Calculated properties

Within DFT-PBE, BaC2 (I4/mmm) (on the lattice of SrC2) is found to have a calculated bandgap of 0.69 eV.

Mo4S5Se3 (Pm, No. 6) (Pm chemical order, 55% hetero-pairs) was studied in DFT-HSE06, where its calculated bandgap equals 1.24 eV.

Within r2SCAN+rVV10+SOC, PbSb2O6 (P-31m, No. 162) (under biaxial strain of +2.4% in the (10-10) plane) is found to have a calculated bandgap of 2.47 eV. When unstrained PbSb2O6 (P-31m) is measured, the band gap is 3.54 eV (powder, UV-vis diffuse reflectance).

GeSiO4 (P321) (at 9 GPa) was studied in HSE06@PBE, where its calculated bandgap equals 6.24 eV.